We ran r2SCAN on SrCdS2O8 [P-3m1, No. 164] (remark: without LO-TO splitting) and found that its top optical phonon is 1196 cm-1. We ran Stillinger-Weber (force field) on Zn2Cd4SeTe5 [P3m1] (remark: without LO-TO splitting) and found that its top optical phonon is 286 cm-1. We ran PBEsol on BaMgAg2Te2F2 [P4mm, No. 99] (remark: without LO-TO splitting) and found that its top optical phonon is 266 cm-1. When Cs5AuO2Se [P4/mmm, No. 123] (on the lattice of Cs5AuO2Te) is calculated with PBEsol (remark: without LO-TO splitting), the top optical phonon is 571 cm-1. When L12 Pd3Sn [Pm-3m] (+1.5% biaxial strain in the (111) plane, other dimensions held) is calculated with LDA (remark: without LO-TO splitting), the top optical phonon is 200 cm-1. We ran r2SCAN on LiBiF6 [P312, No. 149] (remark: without LO-TO splitting) and found that its top optical phonon is 556 cm-1. When LiInO2 [R-3m, No. 166] is calculated with MACE-MPA-0+D3(BJ) (machine-learned potential) (remark: without LO-TO splitting), the top optical phonon is 489 cm-1. We ran PET-OMAD-S (machine-learned potential) on SrCa3Ge4 [Cm, No. 8] (-1% uniaxial strain along [100]) (remark: without LO-TO splitting) and found that its top optical phonon is 212 cm-1. We ran PBEsol on Ti3VCN [Imm2, No. 44] (remark: without LO-TO splitting) and found that its top optical phonon is 770 cm-1. When BeZn2CdTe4 [Pm, No. 6] is calculated with r2SCAN (remark: without LO-TO splitting), the top optical phonon is 426 cm-1. We ran PET-OMat-S+D3(BJ) (machine-learned potential) on PbZn4Se5 [Imm2] (remark: without LO-TO splitting) and found that its top optical phonon is 225 cm-1. We ran vdW-DF3-opt2 on Ca2HgNSb [P4/mmm, No. 123] (remark: without LO-TO splitting) and found that its top optical phonon is 403 cm-1. When Ca5Se4Te [I4/m, No. 87] (-2% biaxial strain in the (001) plane) is calculated with r2SCAN+D3(BJ)-ATM (remark: without LO-TO splitting), the top optical phonon is 237 cm-1. When Ag4SnSb [P4/mmm] (+1.5% biaxial strain in the (110) plane) is calculated with r2SCAN (remark: without LO-TO splitting), the top optical phonon is 138 cm-1. We ran MACE-MPA-0 (machine-learned potential) on CaMgLa2 [Fm-3m] (remark: without LO-TO splitting) and found that its top optical phonon is 175 cm-1. We ran PBEsol on MnFeB2 [Amm2] (remark: without LO-TO splitting) and found that its top optical phonon is 772 cm-1. When Na2ThPbSeS3 [Pm, No. 6] is calculated with r2SCAN (remark: without LO-TO splitting), the top optical phonon is 276 cm-1. We ran r2SCAN on Mg2ZnCdTe4 [Pm] (remark: without LO-TO splitting) and found that its top optical phonon is 262 cm-1. When TaNb4Mo [Cmmm] (+2% uniaxial strain along [100], other dimensions held) is calculated with PET-OMAD-S (machine-learned potential) (remark: without LO-TO splitting), the top optical phonon is 215 cm-1. We ran HISS on TaNbAl6 [P4/mmm, No. 123] (remark: without LO-TO splitting) and found that its top optical phonon is 372 cm-1. We ran PBEsol on LaPt2ZnSi2 [P-3m1, No. 164] (remark: without LO-TO splitting) and found that its top optical phonon is 314 cm-1. We ran PBEsol on PbTe [P6_3/mmc, No. 194] (-1.2% biaxial strain in the (11-20) plane) (remark: without LO-TO splitting) and found that its top optical phonon is 109 cm-1. In experiments on unstrained PbTe (rock salt, Fm-3m), the highest zone-centre phonon is 18 cm⁻¹ (5 K, optical spectroscopy). When TaPd2Ni [P4/mmm, No. 123] (-3.6% biaxial strain in the (001) plane, other dimensions held) is calculated with PBEsol (remark: without LO-TO splitting), the top optical phonon is 275 cm-1. When Y4ZrAl5 [P4/mmm] is calculated with PET-OMat-S (machine-learned potential) (remark: without LO-TO splitting), the top optical phonon is 257 cm-1. We ran HSE06 on MgBeHg2Te4 [I-42m, No. 121] (remark: without LO-TO splitting) and found that its top optical phonon is 414 cm-1. When HCl [Cmc2_1, No. 36] (at 1 GPa) is calculated with r2SCAN+D3(BJ) (remark: without LO-TO splitting), the top optical phonon is 2611 cm-1. As measured, HCl (Cmc21) at ambient pressure has a highest zone-centre phonon of 2748 cm⁻¹ (77 K, vibrational spectroscopy). When Ca2Au2AsBi [P3m1, No. 156] is calculated with PET-MAD-S 1.6 (machine-learned potential) (remark: without LO-TO splitting), the top optical phonon is 209 cm-1. When TiS2 [P6_3mc, No. 186] is calculated with LDA (remark: without LO-TO splitting), the top optical phonon is 405 cm-1. We ran PET-OMat-S (machine-learned potential) on Pt2B [Pnnm, No. 58] (remark: without LO-TO splitting) and found that its top optical phonon is 595 cm-1. When BeHgGe2As4 [I-42m] is calculated with r2SCAN (remark: without LO-TO splitting), the top optical phonon is 504 cm-1. We ran PET-OMat-S (machine-learned potential) on TiW [P4/nmm, No. 129] (remark: without LO-TO splitting) and found that its top optical phonon is 253 cm-1. When δ-AuSn (+1.2% biaxial strain in the (0001) plane) is calculated with vdW-DF (remark: without LO-TO splitting), the top optical phonon is 142 cm-1.